When orthorhombic copper germanate (-0.5% biaxial strain in the (001) plane) is calculated with r2SCAN+rVV10 (remark: not the ground state), the net magnetic moment μ is 0.20 μ_B/atom.
We ran HISS on HfAs [P4/nmm, no. 129] (remark: doubtful: this method may have relaxed the cell to another structure than the given one) and found that its electronic DOS in a window of about ±0.2 eV centered on the Fermi energy is 0.354 states/eV per atom and its mean Fermi speed is 9.929 10⁵ m/s.
We ran DD-PBE0 on ThTlInF6 [P-6, no. 174] (-1.5% biaxial strain in the (0001) plane) and found that its calculated band-gap energy is 4.28 eV.
When Ti2Pt3 [C2/m, no. 12] is calculated with hybrid DFT (HSE06), the volume per atom is 15.2 Å3/atom.
We ran r2SCAN+D3(BJ) on SrAl2 [Imma, no. 74] and found that its calculated band-gap energy is 0.00 eV.
When Ta4Ge3P [C2, no. 5] is calculated with MACE-MPA-0 (machine-learned potential) (remark: doubtful: the cell and its end members may not have kept one structure), the enthalpy of mixing ΔH_mix from the I41md end members TaGe and TaP is 22.56 meV atom⁻¹.
When WAlSe3S [Amm2, no. 38] is calculated with DFT (r2SCAN) (remark: doubtful: the cell and its end members may not have kept one structure), the enthalpy of mixing ΔH_mix from the Cmmm end members WAlS4 and WAlSe4 is -26.48 meV atom⁻¹.
We ran hybrid DFT (HSE06) on Li2ScTlS2Se2 [P1, no. 1] (-1.5% uniaxial strain along [010]) and found that its volume per atom is 24.9 Å3/atom.
When B12AsP [R3m, no. 160] is calculated with DFT-PBEsol, the shear sound speed (polycrystalline) is 7.587 km/s and the Debye temperature from elastic wave velocities is 1196 K.
When Lu3GeSe2 [Immm, no. 71] is calculated with r2SCAN-L, the volume per atom is 22.9 Å3/atom.
We ran DFT (LDA) on MoZn4 [Im-3m, no. 229] and found that its E_form is 0.74 eV atom⁻¹.
We ran DFT (r2SCAN) on RbNaZn2Bi2 [P-3m1] and found that its density is 5.874 g/cm³, its ⟨d_NN⟩ is 2.993 Å, its cell parameter a is 4.659 Å, its c-axis length is 9.883 Å and its average nearest-neighbor distance at the 3-coordinate Bi site is 2.723 Å.
We ran HSE03 on Sn2Ge4SiC [Fmm2] and found that its calculated band-gap energy is 0.00 eV.
When KIrS2 [P3m1, no. 156] is calculated with hybrid DFT (HSE06), the calculated band-gap energy is 2.15 eV.
When MgMo2Se4 [Fd-3m, no. 227] is calculated with HISS (remark: not the ground state), the largest local spin magnetic moment μ_spin is 2.550 Bohr magnetons.
When BaNi2P2 [I4/mmm, no. 139] (at 4.5 GPa) is calculated with DFT (r2SCAN) (remark: without LO-TO splitting), the top zone-centre optical mode is 353 cm⁻¹.
As measured, AlN (F-43m) has a smallest direct gap of 5.93 eV (film, spectroscopic ellipsometry). We ran DFT (LDA) on AlN [F-43m] and found that its calculated E_g^dir is 4.460 eV.
We ran AM05 on K6AgAuO2 [P-6m2, no. 187] and found that its calculated band-gap energy is 0.84 eV.
As measured, TaRu (P4/mmm) has a volume of 15.37 Å³/atom (diffraction). When TaRu [Cmmm] is calculated with DFT-PBEsol, the volume per atom is 15.5 Å3/atom.
When Ti6PtAg [Pm-3, no. 200] is calculated with PET-OMAD-S (machine-learned potential), the longitudinal wave speed c_L in a polycrystal is 5.355 km/s, the shear sound speed (polycrystalline) is 2.903 km/s and the Debye temperature from elastic wave velocities is 384.2 K.
When CsRbZnS [F-43m, no. 216] is calculated with PET-OMat-S (machine-learned potential), the bulk modulus B is 14 GPa.
When ordered CdSnS1.5Se0.5 [Cm, no. 8] is calculated with DFT (r2SCAN) (remark: doubtful), the orientationally averaged effective hole mass (harmonic average) is 0.773 mₑ.
We ran DFT (r2SCAN) on Ag6In [C2/m, no. 12] and found that its electronic DOS in a window of about ±0.4 eV centered on the Fermi energy is 0.267 states/eV per atom.
When BaHgAsH [P4/nmm, no. 129] is calculated with DFT (r2SCAN), the volume per atom is 23.1 Å3/atom.